Simulation summary

When titanium niobium vanadium nitride (Ti$_2$Nb$_2$VN$_5$) in P3m1 is calculated with PET-OMAD-S (machine-learned potential), the single-crystal elastic constant C44 is 166.3 GPa, the Hill-averaged Poisson ratio is 0.223, the longitudinal wave velocity of the polycrystalline aggregate is 8.860 km s⁻¹, the transverse wave speed c$_T$ in a polycrystalline solid is 5.291 km s⁻¹ and the Debye temperature from elastic wave velocities is 816.1 K.

When unstrained Bi0.5Na0.5TiO3 (rhombohedral perovskite, R3c) is measured, the band gap is 3.3 eV. We ran HSE06 on sodium bismuth titanium oxide (NaBiTi$_2$O$_6$) in Imm2 (keeping the NaBiHf$_2$O$_6$ lattice) and found that its theoretical band gap is 4.12 eV.

We ran r²SCAN on Ti2WMoC4 in P2/m and found that its lattice parameter a is 5.293 Å, its cell parameter along the b axis is 3.056 Å, its cell length c is 5.336 Å, its crystallographic density D$_x$ is 8.636 g/cm³, its average nearest-neighbor distance is 2.160 Å and its angle between the a and c axes of the conventional cell is 109.3 °.

We ran PBEsol on ScAgZn2 in Fm-3m and found that its theoretical band gap is 0.00 eV.